With PET-OMat-S (machine-learned potential), we obtain for Bi1 Co1 Nb3 (P2₁/m, monoclinic) a bulk modulus of 125 GPa.
Calculations on Al2 Ba1 Hf1 O6 (P4/mmm, tetragonal) with SevenNet-0 (machine-learned potential) yield a bulk modulus of 205 GPa.
With PBEsol, we obtain for C3 Nb1 Ta5 (P31m, trigonal) a bulk modulus of 267 GPa.
Calculations on Br1 F1 Pb1 (Cmcm, orthorhombic) with rVV10 yield a bulk modulus of 23 GPa.
With r2SCAN, we obtain for Co1 Pd2 Pt1 (Pmm2, orthorhombic) a bulk modulus of 200 GPa.
With LDA, we obtain for Ni1 Ru3 (P4/mmm, tetragonal) a bulk modulus of 329 GPa.
Experimentally, PuTe (Fm-3m) has a bulk modulus of 34 GPa (high-pressure X-ray diffraction). Calculations on CsCl-type PuTe with r2SCAN (remark: doubtful) yield a bulk modulus of 61 GPa.
With HSE03, we obtain for Ti2GaAl3 (R-3m) (on the lattice of Hf2GaAl3) a bulk modulus of 82 GPa.
With PET-OMat-S (machine-learned potential), we obtain for Fe2Pd2Ni3 (C2/m) a bulk modulus of 145 GPa.
Calculations on Hg2 Mg1 Se5 Zn2 (R3m, rhombohedral) with PBEsol yield a bulk modulus of 54 GPa.
Calculations on Co1 H5 Sr2 (I4mm, tetragonal) with r2SCAN yield a bulk modulus of 47 GPa.
Calculations on AlPS2Se2 (P1) with PBEsol yield a bulk modulus of 23 GPa.
With SevenNet-l3i5 (machine-learned potential), we obtain for Co1 Cu4 Pt3 (C2/m, monoclinic) a bulk modulus of 202 GPa.
Calculations on As1 Hf1 Sc1 (P4/nmm, tetragonal) with r2SCAN yield a bulk modulus of 109 GPa.
With PET-OMat-S (machine-learned potential), we obtain for Hf1 N4 Nb1 V2 (P4/mmm, tetragonal) a bulk modulus of 263 GPa.
Calculations on Br2 I1 Sc1 (C2/m, monoclinic) with rev-vdW-DF2 yield a bulk modulus of 16 GPa.
When As1 U1 (6-coordinated, Fm-3m) is measured, the bulk modulus is 100.7 GPa. With MACE-MPA-0 (machine-learned potential), we obtain for As1 U1 (P6₃/mmc, hexagonal) (started as wurtzite) a bulk modulus of 68 GPa.
With PBEsol, we obtain for Ag3 S1 Se3 Ta1 (R3m, rhombohedral) a bulk modulus of 26 GPa.
Calculations on Cr1 Ir6 W1 (P4/mmm, tetragonal) with MACE-MPA-0 (machine-learned potential) yield a bulk modulus of 353 GPa.
Calculations on Bi2 Mg4 N1 (I4/mmm, tetragonal) with r2SCAN yield a bulk modulus of 61 GPa.
With PBEsol, we obtain for Mn1 Ni2 (Cmcm, orthorhombic) (remark: not the ground state) a bulk modulus of 198 GPa.
Calculations on S4 Sn3 Zn1 (Pm3̄m, cubic) with PBEsol yield a bulk modulus of 65 GPa.
With SevenNet-l3i5 (machine-learned potential), we obtain for V6WCr (P4/mmm) a bulk modulus of 203 GPa.
With HSE06, we obtain for Ni3 V1 (P6₃/mmc, hexagonal) a bulk modulus of 238 GPa.
With r2SCAN, we obtain for Ir7 Ni2 (P3̄1m, trigonal) (on the lattice of Co7Ni2) a bulk modulus of 959 GPa.
Calculations on F6 Fe1 Rb1 (R3̄m, rhombohedral) (on the lattice of RbRuF6) with r2SCAN yield a bulk modulus of 13 GPa.
With r2SCAN, we obtain for Ga1 Hf6 N1 Sc1 (P3m1, trigonal) a bulk modulus of 116 GPa.
With PET-OMAD-S (machine-learned potential), we obtain for Sn7C2Si5 (R3m) a bulk modulus of 67 GPa.
With r2SCAN, we obtain for TaMo2 (Fd-3m) (on the lattice of TaCr2) a bulk modulus of 524 GPa.
Calculations on Cu1 In1 Sb1 Te4 (Imma, orthorhombic) with r2SCAN yield a bulk modulus of 50 GPa.
With HSE06, we obtain for Hf3Ti3CoSb2 (P-62m) a bulk modulus of 136 GPa.
Calculations on Ga3AlBN5 (R3m) with PET-OMAD-S (machine-learned potential) yield a bulk modulus of 204 GPa.